Computed values

HSE06@PBE run on KNaTe (space group P4/nmm) finished: theoretical bandgap energy = 2.80 eV
PBE run on ordered Na₀.₅Li₀.₅NO₃ (space group R-3) finished: Hill shear modulus = 16.83 GPa, Hill Young's modulus E_H = 42.87 GPa, maximum phonon frequency at Γ (simulation cell) = 1354 cm⁻¹, mixing energy relative to NaNO₃ and LiNO₃ in the R-3c structure = 0.853 meV per atom, Poisson's ratio ν_H in the Hill approximation = 0.274, v_L (polycrystal) = 4.940 km s⁻¹
PBEsol run on wurtzite aluminium nitride, under biaxial strain of +1% in the (0001) plane (remark: without LO-TO splitting) finished: highest Γ-point phonon frequency = 706 cm⁻¹; vs experimental value: AlN (F-43m): highest zone-centre phonon = 646 cm⁻¹ (film, infrared spectroscopic ellipsometry)
PBEsol run on calcium carbodiimide (space group R-3m) finished: lowest optical phonon frequency at Γ (imaginary shown as negative) = 249.3 cm⁻¹, average lattice thermal conductivity at 300 K = 15.22 W/(m K), phonon thermal conductivity κ_ph in the plane normal to c at 300 K = 15.26 W/(m K), c-axis κ_lat at 300 K = 15.16 W/(m K), average κ_L at 300 K (isotopically pure) = 15.42 W/(m K)
SevenNet-0 (machine-learned potential) run on TaRuAl₂ (space group I-4m2) finished: cell volume per atom = 15.4 A^3/atom
Stillinger-Weber (force field) run on wurtzite zinc(II) sulfide, under biaxial strain of -3% in the (11-20) plane finished: ΔE vs. the undeformed cell = 13.66 meV per atom, ⟨σ_∥⟩ (tension positive) = -4.159 GPa
PBE run on tetragonal diplatinum silicide, +1% (001) biaxial strain, out-of-plane dimension fixed finished: average DOS within approximately ±0.2 eV of the Fermi level = 0.264 states/eV per atom, average Fermi velocity = 9.990 10⁵ m/s, ΔE vs. the undeformed cell = 4.977 meV per atom, ⟨σ_∥⟩ (tension positive) = 4.728 GPa
PBEsol run on LiPt (space group P-6m2) finished: compression modulus = 130 GPa
PBEsol run on lithium metaarsenate (space group R-3c) (remark: without LO-TO splitting) finished: highest Γ-point phonon frequency = 881 cm⁻¹
PBEsol run on Hg₂S (space group Pn-3m) finished: lowest optical phonon frequency at Γ (imaginary shown as negative) = -248.9 cm⁻¹
GLLB-SC run on ordered Ba₁.₅Sr₀.₅NBr (space group Pm) (remark: doubtful) finished: electron effective mass = 0.63 m0
PBEsol run on ordered Cd₀.₅Mg₀.₅S₀.₅Se₀.₅ (space group P3m1) finished: heat of formation = -0.93 eV per atom
GW (G₀W₀@PBEsol) run on half-Heusler ScNiSb finished: theoretical bandgap energy = 0.62 eV; vs experimental value: band gap = 0.38 eV (Arrhenius fit of resistivity)
PBEsol run on Pd₂Ag₃ (space group P-3m1) (remark: doubtful) finished: average DOS within approximately ±0.2 eV of the Fermi level = 0.372 states/eV per atom
PBEsol run on ScAlN2 (space group P-4m2), +2% biaxial strain in the (001) plane, other dimensions held finished: ΔE vs. the undeformed cell = 10.25 meV per atom, ⟨σ_∥⟩ (tension positive) = 6.660 GPa
PBE+D3(BJ) run on cubic zinc monoselenide, 0.5 GPa finished: hole eff. mass (directional harmonic avg.) = 0.229 m0; vs experimental value: ZnSe (F-43m) at ambient pressure: hole mass = 0.6 m_e (density-of-states)